Formula; Space group; Case; Theory; Remark; Result; measured
Hf3Si3N8; P-6; -; GGA-PBE; doubtful; "a 8.388 Å; average of the 4 shortest interatomic distances from the Hf site 2.036 Å"; -
Cd2HgZn2S5; Cm; [010] axis strained uniaxially by +0.5%; GGA-PBE; -; "a 13.41 Å; unit-cell parameter b 4.057 Å; c-axis lattice parameter 9.959 Å; density 5.029 g cm⁻³; mean nearest-neighbour (NN) spacing 2.442 Å; distance from zinc to the closest atom in its first coordination shell 2.353 Å"; -
Co2HfGa2; I4/mmm; -; GGA-PBEsol; -; "a 3.832 Å; c-axis lattice parameter 9.639 Å; density 10.22 g cm⁻³; mean nearest-neighbour (NN) spacing 2.413 Å; distance from hafnium to the closest atom in its first coordination shell 2.955 Å; distance from Hf to its farthest first-shell neighbor 3.079 Å"; -
Na4Mg2SeS3; Fmm2; -; GGA-PBEsol; -; "a 8.845 Å; unit-cell parameter b 8.870 Å; c-axis lattice parameter 12.90 Å; density 2.072 g cm⁻³; mean nearest-neighbour (NN) spacing 2.638 Å; distance from magnesium to the closest atom in its first coordination shell 2.554 Å"; -
Nb2MoSi6; C222; -1.5% biaxial strain in the (001) plane; r²SCAN; -; "a 4.645 Å; unit-cell parameter b 8.130 Å; c-axis lattice parameter 6.580 Å; density 6.018 g cm⁻³; mean nearest-neighbour (NN) spacing 2.554 Å; distance from niobium to the closest atom in its first coordination shell 2.591 Å"; -
L10 NiFe; -; [001] axis strained uniaxially by -0.8%; GGA-PBEsol; -; "a 2.474 Å; c-axis lattice parameter 3.505 Å; density 8.863 g cm⁻³; mean nearest-neighbour (NN) spacing 2.474 Å; distance from iron to the closest atom in its first coordination shell 2.474 Å; distance from Fe to its farthest first-shell neighbor 2.476 Å"; "unstrained NiFe (tetrataenite, P4/mmm): density = 8.28 g/cm³; unstrained NiFe (tetrataenite, tetraauricupride type, P4/mmm): a = 2.533, c = 3.582 Å (primitive tetragonal cell, Z=1)"
Co2WMoO8; P2; [100] axis strained uniaxially by -1.2%; GGA-PBE; -; "a 4.592 Å; unit-cell parameter b 5.745 Å; c-axis lattice parameter 4.968 Å; density 6.660 g cm⁻³; mean nearest-neighbour (NN) spacing 1.891 Å; distance from molybdenum to the closest atom in its first coordination shell 1.802 Å"; -
Sc2InN3; P-3m1; -; GGA-PBEsol; -; "a 3.217 Å; c-axis lattice parameter 7.765 Å; density 5.889 g cm⁻³; mean nearest-neighbour (NN) spacing 2.246 Å"; -
PdNiSi2; P21/m; +0.5% biaxial strain in the (001) plane; GGA-PBEsol; -; "a 5.348 Å; unit-cell parameter b 3.433 Å; c-axis lattice parameter 5.789 Å; density 6.915 g cm⁻³; mean nearest-neighbour (NN) spacing 2.328 Å; distance from palladium to the closest atom in its first coordination shell 2.430 Å"; -
paraelectric LiNbO3; -; -; GGA-PBEsol; -; "a 5.182 Å; c-axis lattice parameter 13.65 Å; density 4.641 g cm⁻³; mean nearest-neighbour (NN) spacing 1.970 Å"; "a = 5.138, c = 13.499 Å (diffraction); LiNbO3 (point group 3m, R3c): density = 4.7 g/cm³ (single crystal)"
GaP; Pa-3; -; GGA-PBEsol; -; "a 6.647 Å; density 4.556 g cm⁻³; mean nearest-neighbour (NN) spacing 2.324 Å; minimum Ga–neighbor distance d_min 2.324 Å"; GaP (F-43m): density = 4.13 g/cm³ (theoretical density)
orthorhombic RuB2; -; -; GGA-PBE; -; "a 2.877 Å; unit-cell parameter b 4.653 Å; c-axis lattice parameter 4.050 Å; density 7.515 g cm⁻³; mean nearest-neighbour (NN) spacing 1.938 Å"; a = 2.866 Å (powder XRD, on the paper's own axes), density = 7.567 g/cm³ (X-ray)
Ca2CoGe3; P6/mmm; -; GGA-PBE; -; "a 9.454 Å; c-axis lattice parameter 4.259 Å"; -
TaWMo4P6; Pmm2; +1.6% biaxial strain in the (010) plane; GGA-PBEsol; -; "a 3.268 Å; unit-cell parameter b 9.513 Å; c-axis lattice parameter 5.669 Å; density 8.804 g cm⁻³; mean nearest-neighbour (NN) spacing 2.455 Å; distance from phosphorus to the closest atom in its first coordination shell 2.447 Å"; -
In3GaS4; I-42m; -; r²SCAN; -; "a 7.859 Å; c-axis lattice parameter 6.359 Å; density 4.587 g cm⁻³; mean nearest-neighbour (NN) spacing 2.547 Å"; -
MnGeO3; R3c; -; GGA-PBE; -; "a 5.189 Å; c-axis lattice parameter 13.32 Å; density 5.630 g cm⁻³; mean nearest-neighbour (NN) spacing 1.939 Å"; MnGeO3 (orthopyroxene, Pbca): density = 4.777 g/cm³ (calculated from lattice constants, X-ray diffraction)
NbSeSBr2; -; 2D form; GGA-PBEsol; -; "a 6.538 Å; unit-cell parameter b 11.42 Å; mean nearest-neighbour (NN) spacing 2.442 Å; distance between the outermost atomic planes 4.342 Å"; -
TbFe4P12; Im-3; -; GGA-PBE; -; a 7.782 Å; a = 7.793 Å (filled skutterudite)
Y3Sc2InN6; P2/m; +1.5% uniaxial strain along [100]; GGA-PBEsol; -; "a 5.832 Å; unit-cell parameter b 3.322 Å; c-axis lattice parameter 8.127 Å; density 5.859 g cm⁻³; mean nearest-neighbour (NN) spacing 2.325 Å; distance from scandium to the closest atom in its first coordination shell 2.291 Å"; -
V2FeAu; P4/mmm; at 16 GPa; GGA-PBEsol; -; "a 3.061 Å; density 11.80 g cm⁻³; distance from iron to the closest atom in its first coordination shell 2.436 Å; (V − V0)/V0 -6.709 %"; -
Mo3ReS8; P-6m2; -; PBE+D3(BJ); -; "a 3.145 Å; c-axis lattice parameter 23.98 Å; density 5.907 g cm⁻³; mean nearest-neighbour (NN) spacing 2.398 Å; distance from rhenium to the closest atom in its first coordination shell 2.396 Å; distance from Re to its farthest first-shell neighbor 2.396 Å"; -
YBa2Cu3O7; Pmmm; (010) biaxial strain, ε = -4.5%; GGA-PBEsol; -; "a 3.617 Å; unit-cell parameter b 4.024 Å; c-axis lattice parameter 10.98 Å; density 6.920 g cm⁻³; mean nearest-neighbour (NN) spacing 2.041 Å; distance from yttrium to the closest atom in its first coordination shell 2.298 Å"; "YBa2Cu3O7 (Pmmm): a = 3.813, b = 3.88, c = 11.633 Å (diffraction, on the paper's own axes); unstrained YBa2Cu3O7 (Pmmm): density = 6.38 g/cm³ (theoretical (fully dense) density)"
Ti2TaMoSe8; Pmm2; (010) biaxial strain, ε = -1.2%; rev-vdW-DF2; -; "a 3.385 Å; unit-cell parameter b 12.80 Å; c-axis lattice parameter 5.872 Å; density 6.556 g cm⁻³; mean nearest-neighbour (NN) spacing 2.557 Å; distance from selenium to the closest atom in its first coordination shell 2.550 Å"; -
Li2BiSbS4; Pmma; at 0.5 GPa; GGA-PBE; -; "a 5.572 Å; unit-cell parameter b 5.364 Å; c-axis lattice parameter 11.18 Å; density 4.700 g cm⁻³; mean nearest-neighbour (NN) spacing 2.682 Å; distance from bismuth to the closest atom in its first coordination shell 2.682 Å"; -
LaPt2GeSn; Pmm2; [001] axis strained uniaxially by -3%; GGA-PBEsol; -; "a 4.528 Å; unit-cell parameter b 4.542 Å; c-axis lattice parameter 10.03 Å; density 11.59 g cm⁻³; mean nearest-neighbour (NN) spacing 2.695 Å; distance from germanium to the closest atom in its first coordination shell 2.448 Å"; -
Mo4Se5Te3; Pm; -1% biaxial strain in the (001) plane; PBE+D3(BJ); -; "a 5.750 Å; unit-cell parameter b 3.326 Å; c-axis lattice parameter 13.29 Å; density 7.587 g cm⁻³; mean nearest-neighbour (NN) spacing 2.569 Å; distance from molybdenum to the closest atom in its first coordination shell 2.519 Å"; -
cubic perovskite SrSnO3; -; at 8 gigapascals; r²SCAN; -; "a 4.009 Å; density 6.556 g cm⁻³; mean nearest-neighbour (NN) spacing 2.170 Å; distance from tin to the closest atom in its first coordination shell 2.004 Å; distance from Sn to its farthest first-shell neighbor 2.004 Å; (V − V0)/V0 -4.239 %"; SrSnO3 (perovskite, Pnma) at ambient pressure: density = 6.434 g/cm³ (from unit-cell volume)
MnCo3PtNi3; P-4m2; -; GGA-PBEsol; -; "a 3.556 Å; c-axis lattice parameter 7.111 Å; density 11.14 g cm⁻³; mean nearest-neighbour (NN) spacing 2.488 Å"; -
ZnCl2; R-3m; -; PBE+D3(BJ); -; "a 3.554 Å; c-axis lattice parameter 17.48 Å; density 3.550 g cm⁻³; mean nearest-neighbour (NN) spacing 2.469 Å"; ZnCl2 (phase not stated): density = 2.9 g/cm³ (298 K)
SrCoTl4; Cmcm; -; GGA-PBE; -; "a 4.653 Å; unit-cell parameter b 18.00 Å; c-axis lattice parameter 7.586 Å"; -
La3TiAl2O9; P4/mmm; +1% biaxial strain in the (001) plane; GGA-PBEsol; -; "a 3.868 Å; c-axis lattice parameter 11.40 Å; density 6.452 g cm⁻³; mean nearest-neighbour (NN) spacing 2.058 Å; distance from aluminum to the closest atom in its first coordination shell 1.852 Å; distance from Al to its farthest first-shell neighbor 1.934 Å"; -
TaVO5; I4mm; at 4 gigapascals; GGA-PBEsol; -; "a 5.058 Å; c-axis lattice parameter 8.965 Å; density 4.515 g cm⁻³; mean nearest-neighbour (NN) spacing 1.779 Å; distance from tantalum to the closest atom in its first coordination shell 1.852 Å; distance from Ta to its farthest first-shell neighbor 1.904 Å"; -